| Crystal | Symmetry | System | Method | Remark | Result | experimental value |
|---|---|---|---|---|---|---|
| rock-salt SmTe | - | 4f electrons not frozen in the core | RPBE | - | spin magnetic moment of Sm 5.82 μB | - |
| Sm4GaSbS9 | Aea2, no. 41 | - | HSEsol | - | lattice constant a 13.542 Å; b-axis length 13.873 Å; c-axis lattice parameter 14.160 Å | a = 13.64, b = 13.983, c = 14.166 Å (293 K, diffraction, on the paper's own axes) |
| delafossite LaCuO2 | R-3m | - | BLYP | - | V/N 19 A^3/atom | volume = 18.10 Å³/atom (diffraction) |
| M'-YTaO4 | P2/c, no. 13 | - | SCAN | - | lattice constant a 5.100 Å; b-axis length 5.447 Å; c-axis lattice parameter 5.300 Å; unit cell parameter beta 96.29 deg | a = 5.295, b = 5.46, c = 5.108 Å (M' monoclinic, 300 K, P2/a setting, powder XRD, on the paper's own axes) |
| α-GeS | - | - | DFT-LDA | of the electrons alone, at long wavelengths | index of refraction (n) 4.18; optical birefringence 0.232 | refractive index = 3.267 (at 589 nm) |
| K2O2 | Cmce, no. 64 | - | r2SCAN0 | - | calculated bandgap 5.1 eV | - |
| rock-salt NaCl | Fm-3m | on the r2SCAN structure | PBEsol-1/2 | - | calculated bandgap 7.7 eV | band gap = 8.9 eV |
| CsCl-type CsBr | Pm-3m | - | r2SCAN meta-GGA | - | elastic stiffness constant C66 8.2 GPa | - |
| KAg2SbS3 | P-1, no. 2 | - | r2SCAN+D4 | - | E_form -0.5 eV/atom | - |
| Li3NiCoMnO6 | C2, no. 5 | - | vdW-DF3-opt2 | - | net spin moment 0.1 μ_B/atom | - |
| ZrS3 | P2_1/m, no. 11 | - | RPBE | the highest of several in any direction | νLO(Γ) 526 cm-1 | - |
| delafossite CuInO2 | - | - | r2SCAN+rVV10 | the highest polar mode's | zone-center TO phonon frequency 625 cm-1 | - |
| scheelite CaWO4 | - | - | r2SCANh | of the electrons alone, at long wavelengths | index of refraction (n) 1.86; optical birefringence 0.00924 | refractive index = 1.918 (scheelite, at 589 nm), size of the birefringence = 0.016 (scheelite, single crystal, at 589 nm) |
| L12 ScAl3 | - | - | BEEF-vdW | - | B0 90 GPa | bulk modulus = 91.5 GPa (L12 ordered cubic, 298 K) |
| ErPdSb | F-43m | - | HSE06+D3 | - | elastic stiffness constant C33 182 GPa; elastic stiffness constant C44 62.8 GPa; elastic stiffness constant C66 62.8 GPa | - |
| cubic SrTiO3 | - | - | MACE-MPA-0 (a learned potential that was trained on PBE), at its own relaxed structure and not DFT's | - | V/N 12 A^3/atom | volume = 11.91 Å³/atom (diffraction) |